| Crystal | Space group | Method | Result | experimental value |
|---|---|---|---|---|
| scandium lanthanum bismuth oxide (Sc2LaBiO6) | Cc | PBEsol | calculated density 6.614 g/cm³; mean nearest-neighbour distance 2.108 Å; length of lattice vector a 9.873 Å; cell length b 5.772 Å; lattice parameter c 9.983 Å; conventional unit cell angle β 109.5 degrees | - |
| vanadium palladium silicide (VPdSi2) | P4/mmm | r2SCAN | calculated density 6.697 g/cm³; mean nearest-neighbour distance 2.539 Å; length of lattice vector a 3.023 Å; lattice parameter c 5.792 Å; mean distance between the vanadium site and the 8 closest atoms 2.492 Å | - |
| La3Au3SbP2H3 | R3 | HSE06 | calculated density 8.802 g/cm³; mean nearest-neighbour distance 2.178 Å; length of lattice vector a 7.512 Å; lattice parameter c 13.83 Å; mean separation ⟨d⟩ between phosphorus and its 3 closest neighbors 2.487 Å | - |
| La2SeS3 | Imm2 | r2SCAN | calculated density 4.597 g/cm³; mean nearest-neighbour distance 2.633 Å; length of lattice vector a 4.282 Å; cell length b 13.68 Å; lattice parameter c 5.588 Å; avg. NN distance (Se) 2.252 Å | - |
| titanium molybdenum indium carbide (TiMoInC) | P-6m2 | r2SCAN | calculated density 7.670 g/cm³; mean nearest-neighbour distance 2.328 Å; length of lattice vector a 3.105 Å; lattice parameter c 14.04 Å; mean distance between the molybdenum site and the 3 closest atoms 2.133 Å | - |
| Ra2ZnSeO6 | Fm-3m | r2SCAN | calculated density 8.560 g/cm³; mean nearest-neighbour distance 2.096 Å; length of lattice vector a 8.130 Å; mean distance between the selenium site and the 6 closest atoms 1.856 Å | - |
| CaMg2NBi | P4/mmm | r2SCAN | calculated density 5.403 g/cm³; mean nearest-neighbour distance 2.444 Å; length of lattice vector a 4.433 Å; lattice parameter c 4.875 Å; mean distance between the bismuth site and the 12 closest atoms 3.241 Å | - |
| iridium boride (IrB) | Cmcm | r2SCAN | calculated density 16.32 g/cm³; mean nearest-neighbour distance 2.062 Å; length of lattice vector a 3.227 Å; cell length b 7.215 Å; lattice parameter c 3.548 Å; mean distance between the iridium site and the 7 closest atoms 2.335 Å | - |
| SnCd2Te3 | Ama2 | PBEsol | calculated density 7.130 g/cm³; mean nearest-neighbour distance 3.010 Å; length of lattice vector a 6.047 Å; cell length b 18.25 Å; lattice parameter c 6.133 Å; mean distance between the tin site and the 4 closest atoms 3.039 Å | - |
| Y2AlSi2 | Immm | r2SCAN | calculated density 4.255 g/cm³; mean nearest-neighbour distance 2.686 Å; length of lattice vector a 4.077 Å; cell length b 5.710 Å; lattice parameter c 8.750 Å | a = 4.05, b = 5.748, c = 8.663 Å (diffraction, on the paper's own axes) |
| cubic BaTiO3 | Pm-3m | PBEsol | calculated density 6.189 g/cm³; mean nearest-neighbour distance 2.149 Å; length of lattice vector a 3.970 Å; mean distance between the barium site and the 8 closest atoms 2.807 Å | density 6.02 g/cm³ (cubic), a = 4 Å (cubic perovskite, high-temperature paraelectric phase) |
| tin aluminum selenide (SnAlSe) | P4/nmm | PBEsol | calculated density 5.369 g/cm³; mean nearest-neighbour distance 2.919 Å; length of lattice vector a 4.127 Å; lattice parameter c 8.158 Å; mean distance between the tin site and the 9 closest atoms 3.088 Å | - |
| BaSrPd2As2 | P-3m1 | r2SCAN | calculated density 6.517 g/cm³; mean nearest-neighbour distance 2.795 Å; length of lattice vector a 4.321 Å; lattice parameter c 9.259 Å; mean distance between the palladium site and the 3 closest atoms 2.495 Å | - |
| PbHgSeTe | P-6m2 | r2SCAN+rVV10 | calculated density 6.706 g/cm³; mean nearest-neighbour distance 2.839 Å; length of lattice vector a 4.933 Å; lattice parameter c 14.44 Å; mean distance between the lead site and the 4 closest atoms 2.930 Å | - |
| intermetallic MnNb | Pm-3m | r2SCAN | calculated density 8.639 g/cm³; mean nearest-neighbour distance 2.643 Å; length of lattice vector a 3.052 Å; mean distance between the manganese site and the 8 closest atoms 2.643 Å | - |
| intermetallic Zr3Co6AlIn2 | Immm | r2SCAN | calculated density 8.278 g/cm³; mean nearest-neighbour distance 2.623 Å; length of lattice vector a 4.368 Å; cell length b 6.191 Å; lattice parameter c 13.11 Å; mean separation ⟨d⟩ between aluminum and its 8 closest neighbors 2.604 Å | - |
| Mg3Hg3S4Se2 | P3m1 | r2SCAN | calculated density 5.222 g/cm³; mean nearest-neighbour distance 2.526 Å; length of lattice vector a 4.167 Å; lattice parameter c 20.32 Å; mean distance between the magnesium site and the 4 closest atoms 2.498 Å | - |
| Cs2CdBr | Cmcm | r2SCAN | calculated density 3.618 g/cm³; mean nearest-neighbour distance 3.442 Å; length of lattice vector a 5.289 Å; cell length b 30.39 Å; lattice parameter c 5.234 Å; mean separation ⟨d⟩ between cadmium and its 2 closest neighbors 2.895 Å | - |
| HfSiO4 | P-421m | r2SCAN | calculated density 7.446 g/cm³; mean nearest-neighbour distance 1.831 Å; length of lattice vector a 4.495 Å; lattice parameter c 5.972 Å; mean distance between the silicon site and the 6 closest atoms 1.824 Å | HfSiO4 (tetragonal, I41/amd): density 7 g/cm³ (298 K) |
| intermetallic TaFeNiAl | F-43m | r2SCAN | calculated density 10.18 g/cm³; mean nearest-neighbour distance 2.576 Å; length of lattice vector a 5.949 Å; mean distance between the nickel site and the 8 closest atoms 2.576 Å | - |
| AgInCl3Br | P1 | r2SCAN | calculated density 3.575 g/cm³; mean nearest-neighbour distance 2.444 Å; length of lattice vector a 5.728 Å; cell length b 5.780 Å; lattice parameter c 6.971 Å; mean distance between the indium site and the 4 closest atoms 2.422 Å | - |
| indium gallium aluminum antimonide (InGa5AlSb7) | R3m | r2SCAN | calculated density 5.342 g/cm³; mean nearest-neighbour distance 2.667 Å; length of lattice vector a 4.386 Å; lattice parameter c 75.17 Å; mean distance between the antimony site and the 4 closest atoms 2.686 Å | - |
| CdSnSTe | Cm | r2SCAN | calculated density 5.165 g/cm³; mean nearest-neighbour distance 2.695 Å; length of lattice vector a 15.46 Å; cell length b 4.690 Å; lattice parameter c 6.932 Å; conventional unit cell angle β 90.78 degrees | - |
| GdSbO4 | P2/c | PBEsol | calculated density 7.427 g/cm³; mean nearest-neighbour distance 2.020 Å; length of lattice vector a 5.199 Å; cell length b 5.541 Å; lattice parameter c 5.372 Å; conventional unit cell angle β 97.66 degrees | - |